We ran PET-OMAD-S (machine-learned potential) on Ca2Ta2O7 [C2/m] and found that its atomic volume is 15.9 Å³/atom. Experiment gives Ca2Ta2O7 (Fd-3m) a volume of 12.67 Å³/atom (diffraction).